| crystal | space group | case | theory | computed band gap [eV] | measured |
|---|---|---|---|---|---|
| ScNiP(001) | Pnma | 7.0 Å thick film | DFT (PBEsol) | 0.0 | - |
| BaCu2Se2 | Pnma | (001) surface, 16.0 Å film | HSE12s | 1.7 | BaCu2Se2 (Pnma): optical gap = 1.8 eV (roughly, at room temperature, by optical transmission and diffuse reflectance, on a polycrystal) |